Task: estimate the PET-MAD-S 1.6 (machine-learned potential) result for VMo3P4 (#25) (uniaxial strain ε = +1% along [001]).
Answer: mean atomic volume 14.2 Å³/atom

Experiment gives unstrained CuAlO2 (R-3m) a volume of 10.04 Å³/atom (diffraction).
Task: estimate the PET-OMat-S (machine-learned potential) result for delafossite CuAlO2 (#166) (+1.6% equibiaxial strain in (0001)).
Answer: mean atomic volume 10.5 Å³/atom

Q: What does PET-MAD-S 1.6 (machine-learned potential) give for AuAlAsI (#160) (-0.8% equibiaxial strain in (0001))?
A: The mean atomic volume is 27.3 Å³/atom.

Q: What does PET-MAD-S 1.6 (machine-learned potential) give for SnSi2CGe2 (#8) (-1.2% equibiaxial strain in (001))?
A: The mean atomic volume is 18.5 Å³/atom.

Task: estimate the rev-vdW-DF2 result for Al3B5N8 (Pmm2) (at 8 GPa).
Answer: mean atomic volume 9.3 Å³/atom

Experimentally, HCl (Cmc21) has a volume of 19.77 Å³/atom (diffraction).
Q: What does rev-vdW-DF2 give for HCl (#107)?
A: The mean atomic volume is 19.3 Å³/atom.

Q: What does PET-MAD-S 1.6 (machine-learned potential) give for CsBa (C2/m) (-1% uniaxial strain along [010])?
A: The mean atomic volume is 85.1 Å³/atom.

Task: estimate the r2SCAN result for Ti8CN3 (#10) (at 9 GPa).
Answer: mean atomic volume 12.0 Å³/atom

Task: estimate the PBEsol result for CdB2ZrO6 (#148).
Answer: mean atomic volume 10.9 Å³/atom

Task: estimate the r2SCAN result for HfZrTi2O8 (#35).
Answer: mean atomic volume 11.5 Å³/atom

Task: estimate the LAK result for D022 HfAl3 (I4/mmm).
Answer: mean atomic volume 17.3 Å³/atom

Q: What does PET-OMAD-S (machine-learned potential) give for TiRuTe (F-43m) (+1.5% biaxial strain in the (111) plane)?
A: The mean atomic volume is 18.9 Å³/atom.